Calculated properties

compound  space group  case  functional  atomic volume [Å³ per atom]  experiment
YGaN2  #115  (110) in-plane biaxial strain of +0.75%  PET-MAD-S 1.6 (machine-learned potential)  14.6  -
bcc chromium metal  -  at a pressure of 4 GPa  r²SCAN  11.1  Cr (Im-3m) at ambient pressure: volume = 11.99 Å³/atom (diffraction)
Al2BP3  #156  (0001) in-plane biaxial strain of -0.8%  GGA-PBEsol  17.2  -
YNiSb  #216  (001) in-plane biaxial strain of +2.4%  GGA-PBEsol  21.3  unstrained YNiSb (F-43m): volume = 20.96 Å³/atom (diffraction)